| crystal | symmetry | case | theory | bulk modulus B [GPa] | measured |
|---|---|---|---|---|---|
| Cd5SSe4 | I-4m2 | - | Stillinger-Weber (force field) | 55 | - |
| GeCdSn2SbAs3 | Cm | - | PET-OMat-S (machine-learned potential) | 35 | - |
| K2Na2PbO4 | C2/m | - | MACE-MPA-0 (machine-learned potential) | 44 | - |
| SrSiO3 | Pm-3m | at 5 GPa | AFQMC | 257 | SrSiO3 (Pm-3m) at ambient pressure: bulk modulus = 211 GPa (diamond-anvil cell P-V data) |
| Ti2WAl3 | Cmmm | - | PET-OMAD-S (machine-learned potential) | 133 | - |
| CaScP | P4/nmm | - | PET-MAD-S 1.6 (machine-learned potential) | 67 | - |
| Zr4InGeN2 | P-6m2 | - | PBEsol | 155 | - |
| Ca2AuAl7 | P4mm | - | PBEsol | 70 | - |
| WPtRu | P4/nmm | - | PET-OMat-S (machine-learned potential) | 257 | - |
| Ti4CoP | I422 | - | PBEsol | 159 | - |
| CaIr2SiGe | I4mm | - | PBEsol | 144 | - |
| LaIrAl | P-62m | - | SevenNet-0 (machine-learned potential) | 107 | - |
| Ga4Al3Sb7 | R3m | - | PBEsol | 53 | - |
| Nb2W2CN3 | Pm | - | PBEsol | 369 | - |
| CdSc3C | Pm-3m | - | HSE06 | 99 | - |
| Sr2FeO2Cl2 | I4/mmm | - | SevenNet-l3i5 (machine-learned potential) | 51 | - |
| In4Bi2SbSe | I-42m | - | PBEsol | 37 | - |
| Mo2IrCuAl2 | F222 | - | PBEsol | 209 | - |
| Zn3PCl3 | Pm | - | PET-OMat-S (machine-learned potential) | 27 | - |
| AgHfPd | P4/nmm | - | SevenNet-l3i5 (machine-learned potential) | 115 | - |
| ScRhH6 | R-3m | - | PET-OMat-S (machine-learned potential) | 80 | - |
| Mg2SnSiO6 | C2/m | - | PBEsol | 169 | - |
| CsRbTe | F-43m | - | LDA | 17 | - |
| Pd2AgZn | P4/mmm | - | PBEsol | 159 | - |